Calculated properties

Al2 B2 Cr3 (Cmmm, #65), without spin polarization / r²SCAN / volumetric mass density 5.26 g/cm^3 / cohesive energy 4.47 eV per atom / D(E_F) 1.135 per eV per atom
BiAs (R3m) / r²SCAN / shear elastic modulus 23 GPa / Young's modulus (Y) 57 GPa
Bi2 Co1 Tb5 (Pnma, #62) / r²SCAN / volumetric mass density 9.56 g/cm^3 / energy relative to competing phases -23 meV atom⁻¹ / D(E_F) 0.56 per eV per atom
F8 Mn3 Tl2 (Cmmm, #65) / r2SCAN+U / computed energy band gap 3.15 eV
Ca1 F6 Zn2 (P-31m, #162) / r2SCAN+rVV10 / bulk modulus B 87 GPa
O5 Sc6 (C2/m, #12), (021) surface plane / r2SCAN+rVV10 / E_surf 1.61 J m⁻²
Mn5Co6Ga (Cmmm) / r²SCAN / V/N 11.4 Å³/atom
ScPd6Si4 (P-6m2), (10-10) surface / r²SCAN / E_surf 1.45 J m⁻²
Ga2 Ge1 S1 (I-42d, #122) / r2SCAN+rVV10 / V/N 21.8 Å³/atom
N1 Nb1 Zr1 (P4/nmm, #129) / GGA-PBEsol / V/N 14.1 Å³/atom
Ho3 O6 Sc1 (R-3, #148) / derived from HSE06, and from the study of self-trapping (r2SCAN, with the carrier's self-interaction removed), with any spin-orbit correction (remark: 4f levels left out) / computed conduction band minimum relative to the small hole polaron level, with any spin-orbit correction to E_g 4.66 eV
Cd2 O1 Se1 (I-42d, #122) / r²SCAN / total magnetic moment per atom 0.00 μB per atom
Zn2SiO4 (R-3), Mn on Si's site / r2SCAN, against HSE06's band edges / position of the defect's donor level below E_CBM 2.41 eV / acceptor ionisation energy (E_A − E_V) 3.46 eV / trap depth of the deepest defect level, relative to the nearest band edge 2.41 eV / peak emission energy E_em of the defect 1.36 eV / classical energy barrier to non-radiative capture at the defect 0.44 eV
Nb1 Tc2 Zr1 (Fm-3m, #225) / r²SCAN / average formation energy E_f for a vacancy set 2.33 eV
O24 Sc7 V9 (P1, #1), (11-3) surface plane / r2SCAN+U / NH3 adsorption energy at a metal or metalloid cation site -1.03 eV
Au2 Ga1 Zr1 (Fm-3m, #225) / r²SCAN / volumetric mass density 12.71 g/cm^3 / energy relative to competing phases 89 meV atom⁻¹ / D(E_F) 0.30 per eV per atom
Zr6PtSn (Pm-3), (210) surface / r²SCAN / workfunction 3.76 eV
N4 Sc1 Ti3 (Cmmm, #65), (201) surface plane, slab: large / the study of adsorption in BEEF-vdW (on RPBE's structures) / σ_BEEF-vdW(ΔE_ads(H)) 0.19 eV / σ_BEEF-vdW(ΔE_ads(N)) 0.09 eV / BEEF-vdW ensemble uncertainty in the adsorption energy difference between H and N 0.21 eV
Mo1 O6 Y2 (C2/c, #15), S at an interstitial site / the study of a defect (r2SCAN, against HSE06's band edges) / E_f(defect) at E_F = (E_V + E_C)/2 for the most favorable chemical potentials 2.57 eV / interstitial E_f at E_F = E_g/2 (elemental chemical potential) 2.36 eV
Ag2 Ba1 S4 Si1 (I222, #23), pH: 7 / a Pourbaix diagram (r2SCAN, with tabulated energies of ions and oxides) / energy above the Pourbaix hull at pH = 7 and E = 1.23 V 4.34 eV per atom / fraction of atoms, not counting oxygen and hydrogen, that pass into solution or the gas phase at pH 7 and a potential of 1.23 V 100 % / volume of oxygen-bearing solid decomposition products relative to the original volume at 1.23 V and pH 7 0.0
1T-Li2NiO2 / r2SCAN+U / largest atom-resolved magnetic moment 1.69 Bohr magnetons / spontaneous magnetization 0.00 T / min(E_non-FM) − E_FM -1 meV per magnetic atom
Bi1 La3 O7 (Cmcm, #63) / r2SCAN+rVV10 / bulk modulus B 139 GPa
CsCl-type RuSi (Pm-3m), (110) surface / r2SCAN+rVV10 / workfunction 5.05 eV
sulvanite Cu3NbTe4, neutral missing Te atom, tellurium-rich environment / r2SCAN+rVV10 / formation energy E_f 3.99 eV
Ge2 In1 Yb2 (P4/mbm, #127) / r2SCAN+rVV10 / volumetric mass density 9.06 g/cm^3 / energy relative to competing phases -33 meV atom⁻¹ / cohesive energy 3.81 eV per atom / D(E_F) 0.90 per eV per atom
La2BiTe (R-3m) / r2SCAN+rVV10 / shear elastic modulus 30 GPa / Young's modulus (Y) 77 GPa
Ba1 Ge2 O5 (Cmce, #64), (001) surface plane / r²SCAN / ionisation energy 5.03 eV
Be8 Bi1 Cd8 P31 Sn16 (P1, #1), (-111) surface plane / r²SCAN / E_surf 0.77 J m⁻²
Ba1 Ge1 Pd2 (Pnma, #62) / r²SCAN / bulk modulus B 77 GPa
HgZn2Te3 (Imm2) / G0W0 from r2SCAN (with r2SCAN's spin-orbit coupling added) / minimum vertical band gap from one-shot GW with spin-orbit coupling 1.28 eV / computed direct QP gap minus fundamental QP gap (G_0W_0, SOC included) 0.00 eV
Er2 Ga5 Rh3 (Ibam, #72) / r²SCAN / V/N 17.4 Å³/atom
Ca1 Ni2 Sn1 (P6_3/mmc, #194) / r²SCAN / average formation energy E_f for a vacancy set 1.11 eV